Within MS-PBEl, NbHf$_{2}$Te$_{6}$ (P$\bar{3}$1m) (ordered P$\bar{3}$1m structure with 33% unlike-atom pairs) (remark: doubtful: it includes the strain energy of another functional's geometry) is found to have a ΔH$_{f}$ of -0.7 eV/atom. Within BEEF-vdW, WPd3 (P4/mmm) is found to have an average volume per atom of 16 Å³/atom. C$_{2}$H$_{5}$N$_{3}$O$_{3}$ (Cc) was studied in HISS, where its CBM effective mass equals 1.92 m_e. Cd$_{2}$Ag$_{2}$ScLaSb$_{4}$ (P3m1) was studied in r²SCAN (remark: doubtful: the gap is so narrow that the bands may be inverted), where its directional harmonic mean hole mass ⟨1/m$_{h}$*⟩⁻¹ equals 0.133 m_e. CdZnSe2 (Pmc21) was studied in HSE, where its CBM effective mass equals 0.12 m_e. CoMo (Pm$\bar{3}$m) was studied in WC (remark: not the ground state), where its average DOS within approximately ±0.2 eV of the Fermi level equals 1.619 states/eV per atom, its mean magnitude of the group velocity on the Fermi surface equals 3.133 10⁵ m/s, its degree of spin polarisation around E$_{F}$ equals -26.51 % and its largest single-site spin moment (m$_{max}$) equals 1.503 Bohr magnetons. HgAl2Po4 (I-4) was studied in PET-MAD-S 1.6+D3(BJ) (machine-learned potential), where its C44 equals 20.62 GPa, its Poisson's ratio (Voigt–Reuss–Hill average) equals 0.297, its longitudinal sound velocity v$_{l}$ (polycrystalline) equals 2.531 km/s, its S-wave velocity of the polycrystalline material equals 1.360 km/s and its Debye temperature from elastic constants equals 138.4 K. W$_{2}$Te (C2/m) was studied in PET-OMat-S (machine-learned potential), where its ΔH$_{f}$ equals 0.3 eV/atom. WV$_{2}$O$_{8}$ (Cmm2) (-1% (001) biaxial strain) was studied in r²SCAN, where its calculated minimum direct band gap equals 1.888 eV. V2MoO6 (P-31m) (+3.6% biaxial strain in the (0001) plane) was studied in TM, where its average DOS within approximately ±0.2 eV of the Fermi level equals 0.345 states/eV per atom, its degree of spin polarisation around E$_{F}$ equals 99.09 % and its largest single-site spin moment (m$_{max}$) equals 1.437 Bohr magnetons. Within GGA-PBEsol, Bi$_{2}$Cd$_{6}$Ti$_{15}$As (Fmmm) is found to have a lowest q = 0 optical phonon frequency ν$_{opt}$ (minus sign if imaginary) of 46.40 cm⁻¹. Within WC, InGeTe$_{2}$ (Imma) (remark: doubtful: it includes the strain energy of another functional's geometry) is found to have a relative energy E$_{rel}$ (reference: R$\bar{3}$m ordering) of 1.365 meV/atom. SrCu2O2 (I41/amd) was studied in GGA-PBEsol, where its CBM effective mass equals 0.30 m_e. Within WC, Li$_{4}$HF$_{3}$ (Pm$\bar{3}$m) (uniaxially strained by +1.5% along [111]) is found to have a CBM effective mass of 1.19 m_e. Within MS2, V3Ta5 (P4/mmm) is found to have an average DOS within approximately ±0.2 eV of the Fermi level of 1.623 states/eV per atom. C$_{10}$H$_{8}$N$_{2}$S$_{2}$ (P2$_{1}$/c) (at 4 gigapascals) was studied in r²SCAN+D3(BJ)-ATM, where its directional harmonic mean hole mass ⟨1/m$_{h}$*⟩⁻¹ equals 1.191 m_e. MgGeS$_{2}$ (P4/mmm) was studied in PET-MAD-S 1.6 (machine-learned potential), where its lowest q = 0 optical phonon frequency ν$_{opt}$ (minus sign if imaginary) equals -157.8 cm⁻¹. Within MACE-MPA-0 (machine-learned potential), ordered Cu$_{2}$ZnSi$_{0.5}$Ge$_{0.5}$O$_{2}$Te$_{2}$ (Amm2) (remark: doubtful: it relaxed to a cell whose proportions differ from the given one's by over 8%) is found to have an average volume per atom of 19 Å³/atom. NbTaCN (R$\bar{3}$m) was studied in TPSS (remark: doubtful: it includes the strain energy of another functional's geometry), where its ΔH$_{f}$ equals -0.9 eV/atom. Ag$_{2}$CuRbSe$_{2}$ (C2/m) was studied in evGW0@r²SCAN, where its calculated minimum direct band gap equals 2.987 eV. Within PET-MAD-S 1.6 (machine-learned potential), Pb$_{7}$S$_{5}$Se$_{2}$ (C2/m) is found to have a Hill-averaged shear modulus G$_{H}$ of 25.74 GPa, a Young's modulus (Voigt–Reuss–Hill average) of 66.56 GPa, a Poisson's ratio (Voigt–Reuss–Hill average) of 0.293, a longitudinal sound velocity v$_{l}$ (polycrystalline) of 3.397 km/s, a S-wave velocity of the polycrystalline material of 1.839 km/s and a Debye temperature from elastic constants of 202.2 K. Within MS-PBEl, Al$_{3}$PBi$_{2}$ (P4/mmm) is found to have an average DOS within approximately ±0.2 eV of the Fermi level of 0.454 states/eV per atom. AlNiRu$_{2}$ (Fm$\bar{3}$m) (-0.5% (001) biaxial strain) was studied in r²SCAN, where its average DOS within approximately ±0.2 eV of the Fermi level equals 1.089 states/eV per atom, its mean magnitude of the group velocity on the Fermi surface equals 2.818 10⁵ m/s, its energy relative to the unstrained structure equals 0.588 meV/atom and its average in-plane stress (σ$_{xx}$ + σ$_{yy}$)/2 (tensile > 0) equals -1.279 GPa. Within SCAN, WN (Pnma) is found to have a calculated bandgap energy of 0.0 eV. Within SevenNet-l3i5 (machine-learned potential), TiZnIn2 (P4/mmm) is found to have a ΔH$_{f}$ of -0.1 eV/atom. Within r²SCAN, Sr3SiO (Pnma) is found to have an average volume per atom of 26 Å³/atom. Measurements on Sr3SiO (Pnma) find a volume of 25.54 Å³/atom (diffraction). TaRu (P4/mmm) was studied in GGA-PBEsol, where its average volume per atom equals 15 Å³/atom. When it is measured, the volume is 15.79 Å³/atom (diffraction). Within HSEsol, PbNb$_{5}$ (Cmmm) is found to have an average volume per atom of 18 Å³/atom. Within r²SCAN, PtMoGe (Pnma) is found to have a ΔH$_{f}$ of -0.2 eV/atom. Au$_{9}$MnHf$_{2}$ (P4/mmm) was studied in GGA-PBEsol, where its ΔH$_{f}$ equals -0.2 eV/atom. Within MACE-MPA-0 (machine-learned potential), BaPd2Si2 (P4/nmm) is found to have a ΔH$_{f}$ of -0.6 eV/atom. Nb$_{5}$CN$_{4}$ (R$\bar{3}$m) (at 20 gigapascals) was studied in GGA-PBEsol, where its average DOS within approximately ±0.2 eV of the Fermi level equals 0.408 states/eV per atom.